Simulation summary

GeTiO4 (No. 31), at the lattice parameters of GeSiO4 by DFT (LDA) → conduction-band effective mass 1.09 m_e
GeSi2O6 (No. 21), under biaxial strain of +1.6% in the (001) plane by DFT-PBEsol → a 5.214 Å, lattice constant b 9.175 Å, lattice parameter c 5.543 Å, mass density 2.816 g/cm^3, ⟨d_NN⟩ 1.631 Å, shortest center-to-vertex distance in the Ge coordination polyhedron 1.734 Å
NbCo2 (No. 181), at a pressure of 4.5 GPa by DFT-PBE → net spin moment 0.11 μB per atom
L12 Pt3Ga (Pm-3m) by DFT (r2SCAN) (remark: without LO-TO splitting) → highest-frequency Γ mode without LO–TO splitting 194 1/cm
paraelectric LiNbO3 by DFT (LDA) → calculated minimum vertical band gap 2.565 eV [measured: LiNbO3 (R3c): smallest direct gap = 3.9 eV (single crystal, 298 K, direct transition)]
BaNb2Ta2O11 (No. 166) by PET-OMat-S+D3(BJ) (machine-learned potential) → elastic stiffness constant C44 39.18 GPa, Hill-averaged Poisson ratio 0.312, longitudinal sound speed in the polycrystalline material 5.062 km s⁻¹, polycrystalline transverse sound velocity 2.646 km s⁻¹, Debye temperature from elastic wave velocities 342.2 K
ordered Zr0.5Ti0.5Mo2N3 (No. 164), under biaxial strain of +0.75% in the (0001) plane by PET-OMAD-S (machine-learned potential) → ΔE vs. the undeformed cell 1.891 meV per atom, mean biaxial stress (tension positive) 3.935 GPa
ordered PbS0.75Se0.25 (No. 166), at a pressure of 1.5 GPa by PW91 → calculated bandgap energy 0.47 eV
TiMo3CN3 (P3m1), -0.75% biaxial strain in the (11-20) plane by DFT-PBE → volume 10.1 Å3/atom
ordered Sn0.5Ge0.1Si0.4 (No. 44), -3% biaxial strain parallel to (001), zero out-of-plane strain by DFT (LDA) (remark: doubtful) → ΔE vs. the undeformed cell 23.88 meV per atom
WZ GaAs, ε_[0001] = -0.75%, uniaxial by bond-order (force field) → volume 22.6 Å3/atom [measured: unstrained GaAs (F-43m): volume = 22.59 Å³/atom (diffraction)]
Li2SnMoO6 (No. 148) by DFT (LDA) (remark: without LO-TO splitting) → highest-frequency Γ mode without LO–TO splitting 849 1/cm
Ti8C5 (R-3m), -2.25% biaxial strain in the (0001) plane by GFN1-xTB (tight binding) → volume 11.6 Å3/atom
MnSi2 (No. 140) by DFT (r2SCAN) → volume 12.3 Å3/atom
CdCl2-type NiCl2 (R-3m), +2% biaxial strain in the (0001) plane by rev-vdW-DF2 → calculated bandgap energy 0.85 eV [measured: unstrained NiCl2 (R-3m): band gap = 4.7 eV (single crystal, 100 K, photoconductivity)]
Sr3Co2O5Br2 (No. 139) by DFT (LDA) → calculated bandgap energy 0.00 eV
ordered Zr0.25Ti0.75O2 (No. 115), at a pressure of 8 GPa by DFT-PBE → volumetric strain -4.274 %
WMo3S8 (Pmm2) by GFN1-xTB (tight binding) (remark: doubtful: it relaxed to a cell whose proportions differ from the given one's by over 8%) → harmonic mean of the directional hole effective masses 0.943 m_e, G_H 27.82 GPa, E_Hill 71.57 GPa
HfSn2SiO8 (C2/m) by DFT-PBEsol → E_form -2.36 eV/atom
Ga3Al2As4Sb (R3m) by DFT-PBE → E_form -0.34 eV/atom
La2FeGaO6 (No. 148) by DFT-PBE (remark: not the ground state) → maximum site-projected spin moment 3.771 μB
PtTe (No. 166) by DFT (LDA) → volume 22.3 Å3/atom [measured: volume = 22.65 Å³/atom (diffraction)]
FeNiSi4 (R-3m) by DFT-PBEsol → density of states within about 0.2 eV of the Fermi energy 0.406 states/eV per atom
ordered Si0.5Ge0.5 (No. 15), at a pressure of 1.5 GPa by GFN1-xTB (tight binding) → calculated bandgap energy 0.27 eV [measured: Si0.5Ge0.5 (alloy, amorphous): optical gap = 1.45 eV (film, hydrogenated a-Si,Ge:H, about 50 at.% Ge, glow discharge, Tauc plot)]